[DFT (PBE)] PrCr2Al9 intermetallic (P6/mmm): formation energy = -0.10 eV/atom
[PET-OMAD-S (machine-learned potential)] Pb2ZnS2Te (I4mm), pressurized to 4.5 GPa: volume = 25.1 Å³/atom
[HSE06 hybrid DFT] Ca2Pb (Fm-3m): calculated band gap = 0.98 eV; vs experiment: Ca2Pb (PbCl2 type, Pnma): band gap = 0.46 eV
[PET-OMAD-S (machine-learned potential)] Ti3Nb2CN4 (R3m): lowest optical phonon at the zone centre (negative if imaginary) = 112.1 cm⁻¹
[HSE06@PBE] SiGe5N8 (Pm), +0.75% shear strain between [010] and [001]: calculated smallest direct gap = 4.031 eV
[WC] InGa4P5 (Imm2), +3% uniaxial strain along [100]: mean electron effective mass = 0.08 m_e
[DFT (PBEsol)] TaSbO5 (P2/m): density = 7.399 g/cm³, mean distance to the nearest neighbour = 1.948 Å, lattice constant a = 6.258 Å, lattice constant b = 3.778 Å, lattice constant c = 7.277 Å, β of the conventional cell = 93.08 °
[DFT-LDA] FeCoNi2 intermetallic (Pmm2): density of states within about 0.2 eV of the Fermi level = 0.811 states/eV per atom, spin polarisation near the Fermi level = -55.88 %, largest spin moment on one atom = 2.713 μB
[DFT (PBE)] Ti4GeSi3 (R3): density of states within about 0.2 eV of the Fermi level = 0.746 states/eV per atom
[HSE06@PBE] YSi2TaO8 (I-4m2), ε = +2% along [100], all other strain components zero: calculated band gap = 5.23 eV
[SevenNet-l3i5 (machine-learned potential)] PbZnSb4O12 (P-31m): volume = 13.7 Å³/atom
[DFT (PBEsol)] Sn2GeSiO8 (Cmmm), +2.4% uniaxial strain along [001]: longest distance from Ge to its first shell of neighbours = 1.991 Å, mean transverse strain = -0.784 %
[DFT (PBE)] ZrRuNiSi2 (I-4m2): volume = 14.7 Å³/atom
[HSE06 hybrid DFT] ScSbSeTe2, atomically thin sheet, +2.4% in-plane biaxial strain: calculated smallest direct gap = 1.365 eV
[DFT (PBEsol)] cesium thallium fluoride (CsTlF3) (Fm-3m), +1.6% equibiaxial strain in (110): energy relative to the unstrained cell = 1.034 meV/atom, mean in-plane stress, positive in tension = 0.478 GPa
[mBJ] gallium scandium aluminum nitride (GaSc2Al3N6) (Amm2) (remark: doubtful: the result may have an error that comes from the set-up or the analysis): mean electron effective mass = 0.58 m_e
[DFT (PBE)] AlBN2 (Cm), (001) plane strained biaxially by +1%, remaining dimensions unchanged (remark: without LO-TO splitting): highest zone-center phonon frequency = 1105 cm-1
[PBE+D3(BJ)] AlB2N3 (Imm2): hole mass (harmonic mean over directions) = 0.751 m_e
[SevenNet-l3i5 (machine-learned potential)] cadmium zinc sulfide (Cd3Zn5S8) (P3m1): elastic constant C44 = 16.62 GPa, Poisson's ratio (Hill average) = 0.348, longitudinal speed of sound in a polycrystal = 4.569 km/s, transverse speed of sound in a polycrystal = 2.204 km/s, elastic Debye temperature = 261.7 K
[r2SCAN meta-GGA] chromium zinc nitride (Cr3ZnN) (Pm-3m) (remark: doubtful: a missing or small moment may come from starting with too little spin, or none): density of states within about 0.4 eV of the Fermi level = 0.960 states/eV per atom
[DFT (PBE)] titanium tin sulfide (TiSnS4) (Imma): volume = 22.5 Å³/atom
[DFT (PBEsol)] defect chalcopyrite CdGa2Se4, +4.5% equibiaxial strain in (001): volume = 26.1 Å³/atom; vs experiment: unstrained CdGa2Se4 (I-4): volume = 25.28 Å³/atom (diffraction)
[DFT (PBE)] OsP2 (Pnnm), on the lattice of OsAs2 (remark: doubtful): mean electronic relative permittivity = 20.99
[PBE+D3(BJ)] strontium aluminum silicide (SrAl2Si2) (P-3m1): density of states within about 0.2 eV of the Fermi level = 0.107 states/eV per atom